r2SCAN meta-GGA run on NdMnO3 in Pnma finished: atomic volume = 11.8 Å3/atom [experimental value: volume = 11.90 Å³/atom (diffraction)]
HSE06 hybrid DFT run on Bi1 I1 Sr1 in P4/nmm, #129 finished: theoretical band gap Eg = 0.00 eV
r²SCAN+rVV10 run on Cu2BrCl in P4/nmm finished: ΔEf = -0.42 eV/atom
r2SCAN meta-GGA run on K2AgInBi2 in Ibam finished: magnetic moment = 0.00 μB/atom